DFT results

* O6 Sb1 Tl1 W1 (space group Ima2, No. 46): HSE06 calculated band-gap energy 4.2 eV
* Re1 Sb1 W1 (space group F-43m, No. 216): HSE06 calculated band-gap energy 0.0 eV
* Y2GaSbO7 (space group Imma): r2SCAN calculated band-gap energy 3.4 eV
* Mo1 S1 Se1 (space group P-6m2, No. 187): HSE06+D3 calculated band-gap energy 1.0 eV; vs expt.: Mo1 S1 Se1 (P3m1): optical gap = 1.68 eV (film, 1 layer, photoluminescence)
* F1 O2 Rb1 Se1 (space group Ama2, No. 40): GW (G0W0@r2SCAN) calculated band-gap energy 7.0 eV
* Bi1 Mg1 Po1 (space group R-3m, No. 166): HSE06 calculated band-gap energy 0.0 eV
* Br2 Pb2 Se1 (space group Pnma, No. 62): r2SCAN+rVV10 calculated band-gap energy 2.0 eV
* Ca1 Cu1 F1 Te1 (space group P4/nmm, No. 129): an optimally tuned hybrid with spin-orbit coupling calculated band-gap energy 3.0 eV
* F3 H6 In1 N2 (space group C2/m, No. 12): HSE06 calculated band-gap energy 6.2 eV
* CaAgVO4 (space group Cmcm): DD-r2SCANH with spin-orbit coupling calculated band-gap energy 4.6 eV
* rhombohedral perovskite LaGaO3: HSE06 calculated band-gap energy 5.5 eV; vs expt.: LaGaO3 (Pnma): band gap = 4.4 eV
* Cl3 Cs1 In1 (space group Fm-3m, No. 225): DD-r2SCANH with spin-orbit coupling calculated band-gap energy 2.9 eV; vs expt.: Cl3 Cs1 In1 (charge-ordered distorted double perovskite, I4/m): optical gap = 3.0 eV (300 K, optical absorbance)